DFT results

monoclinic La3YPt8 in Cm, monoclinic, Cu incorporated on the Pt sublattice (CuPt) (site 1 of 4), substituted fraction x = 1/24 | r2SCAN | DOS within ~0.4 eV of E_F: 0.473 states/eV per atom
orthorhombic Ir4Co3Ru2 in Imm2, orthorhombic | vdW-DF2 | DOS within ~0.4 eV of E_F: 1.206 states/eV per atom
cubic ZrTiZn4 in F-43m, cubic | LDA | DOS within ~0.4 eV of E_F: 0.879 states/eV per atom | spin polarization near the Fermi level: -10.48 % | maximum local spin moment: 0.845 Bohr magnetons
tetragonal Fe3Rh4Cu in P4/mmm, tetragonal, Mn incorporated on the Cu sublattice (MnCu), substituted fraction x = 1/4 | PBEsol | DOS within ~0.4 eV of E_F: 0.913 states/eV per atom | spin polarization near the Fermi level: -9.90 % | M_tot per cell: 56.14 Bohr magnetons | maximum local spin moment: 3.393 Bohr magnetons
orthorhombic IrPd5 in Amm2, orthorhombic | optB88-vdW | DOS within ~0.4 eV of E_F: 1.756 states/eV per atom
Co2Ni3Ru3Ge2Si6 in P1 | r2SCAN | DOS within ~0.4 eV of E_F: 0.332 states/eV per atom | CoNi3GeSi3–CoRu3GeSi3 mixing energy (R3 endmembers as reference): -41.02 meV per atom
orthorhombic VFeIrPt in Pmmm, orthorhombic, Os incorporated on the Fe sublattice (Os_Fe), substituted fraction x = 1/8 | PBEsol (remark: doubtful) | DOS within ~0.4 eV of E_F: 0.822 states/eV per atom | spin polarization near the Fermi level: -31.57 % | M_tot per cell: 10.15 Bohr magnetons | maximum local spin moment: 2.287 Bohr magnetons
tetragonal Pd5AuIn4 in P4/mmm, tetragonal, neutral vacant Pd site (VPd) (next to 4 Au, 4 In and 6 Pd), 40 atoms/cell | PBEsol | DOS within ~0.4 eV of E_F: 0.342 states/eV per atom
B2 PdAl in Pm-3m, cubic, Sb incorporated on the Pd sublattice (SbPd), substituted fraction x = 1/16 | PBEsol | DOS within ~0.4 eV of E_F: 0.291 states/eV per atom
cubic ScPtPdIn in F-43m, cubic, Ge incorporated on the In sublattice (GeIn), substituted fraction x = 1/8 | HSE06 | DOS within ~0.4 eV of E_F: 0.374 states/eV per atom
orthorhombic Ag2InGa2Sn3 in C222, orthorhombic | r²SCAN+SOC | DOS within ~0.4 eV of E_F: 0.374 states/eV per atom
Hf2Zn3Ga in Pmm2, neutral Zn vacancy (next to 1 Ga and 2 Zn), 36-atom cell | HSE06 | DOS within ~0.4 eV of E_F: 0.366 states/eV per atom
cubic Sr3Ta4O12 in Im-3, cubic | SCAN+rVV10 (remark: doubtful) | DOS within ~0.4 eV of E_F: 0.160 states/eV per atom
orthorhombic Pd3Bi in Pmma, orthorhombic | PBEsol | DOS within ~0.4 eV of E_F: 0.531 states/eV per atom
tetragonal Cr3Al4 in I4/mmm, tetragonal | r²SCAN+rVV10 | DOS within ~0.4 eV of E_F: 0.397 states/eV per atom | spin polarization near the Fermi level: -17.49 % | maximum local spin moment: 2.259 Bohr magnetons
trigonal TaSn3Se8 in P-3m1, trigonal | r²SCAN+D3(BJ) | DOS within ~0.4 eV of E_F: 0.203 states/eV per atom
rhombohedral LiSr3IrO6 in R-3c, rhombohedral | vdW-DF | DOS within ~0.4 eV of E_F: 0.391 states/eV per atom | spin polarization near the Fermi level: -55.13 % | maximum local spin moment: 1.033 Bohr magnetons
orthorhombic Ti3CrN4 in Pmmm, orthorhombic, neutral Cr-on-Ti antisite defect (CrTi) (site 1 of 2), 32 atoms/cell | PBEsol | DOS within ~0.4 eV of E_F: 0.461 states/eV per atom | spin polarization near the Fermi level: 5.25 % | M_tot per cell: 9.636 Bohr magnetons | maximum local spin moment: 1.925 Bohr magnetons
monoclinic Y4Nb2Ir8GaSi5 in C2, monoclinic, dopants on nearby sites | r2SCAN | DOS within ~0.4 eV of E_F: 0.539 states/eV per atom | E_int of the pair (< 0 for attraction): 0.084 eV
BaAg2VSeS3 in P1 | PBEsol | DOS within ~0.4 eV of E_F: 0.323 states/eV per atom | spin polarization near the Fermi level: 84.70 % | maximum local spin moment: 0.961 Bohr magnetons | BaAg2VS4–BaAg2VSe4 mixing energy (I222 endmembers as reference): 0.258 meV per atom
Cr23C6-type Co23B6, Ge incorporated on the Co sublattice (GeCo) (next to 3 B), substituted fraction x = 1/23 | r2SCAN | DOS within ~0.4 eV of E_F: 0.848 states/eV per atom | spin polarization near the Fermi level: -61.73 % | M_tot per cell: 33.47 Bohr magnetons | maximum local spin moment: 2.288 Bohr magnetons
rhombohedral Ge2SiC in R3m, rhombohedral | r²SCAN+rVV10 | DOS within ~0.4 eV of E_F: 0.102 states/eV per atom
TiCu2Al in Fm-3m, V substituting for Ti, 25% V | PBEsol+SOC | DOS within ~0.4 eV of E_F: 0.552 states/eV per atom | maximum local spin moment: 1.624 Bohr magnetons | maximum on-site orbital magnetic moment (absolute value): 0.033 Bohr magnetons
cubic Sr2Ca6Ir in Fm-3m, cubic | optB88-vdW | DOS within ~0.4 eV of E_F: 0.906 states/eV per atom
Pt3Si in C2/m, Al substituting for Si, 1 in 8 | PBEsol | DOS within ~0.4 eV of E_F: 0.378 states/eV per atom
rhombohedral BaMgPdAl in R3m, rhombohedral, Ga incorporated on the Al sublattice (GaAl), substituted fraction x = 1/8 | r2SCAN | DOS within ~0.4 eV of E_F: 0.674 states/eV per atom
tetragonal Hf3ZrTi2Ni2 in I4mm, tetragonal | optB88-vdW | DOS within ~0.4 eV of E_F: 1.071 states/eV per atom
Ba2MgCu2 in P4/mbm, Mn substituting for Cu, 12.5% Mn | HSE06 | DOS within ~0.4 eV of E_F: 0.640 states/eV per atom | spin polarization near the Fermi level: -2.62 % | M_tot per cell: 4.805 Bohr magnetons | maximum local spin moment: 4.676 Bohr magnetons
trigonal Y3PtZn2 in P-3m1, trigonal, neutral interstitial H (H_i), 36 atoms/cell | mBEEF | DOS within ~0.4 eV of E_F: 0.542 states/eV per atom
rhombohedral CuFeSb in R3m, rhombohedral | WC | DOS within ~0.4 eV of E_F: 0.640 states/eV per atom | spin polarization near the Fermi level: -15.02 % | maximum local spin moment: 2.529 Bohr magnetons [experiment: CuFeSb (P4/nmm): ordered moment = 1.5 μB (for Fe, neutron powder diffraction)]
trigonal Ca2Pd9Sb4 in P-3m1, trigonal, neutral vacant Pd site (VPd) (next to 3 Ca, 5 Pd and 3 Sb), 45 atoms/cell | HSE06 | DOS within ~0.4 eV of E_F: 0.381 states/eV per atom
tetragonal Ag6SnSb in P4/mmm, tetragonal, neutral vacant Sn site (VSn), 32 atoms/cell | r2SCAN | DOS within ~0.4 eV of E_F: 0.285 states/eV per atom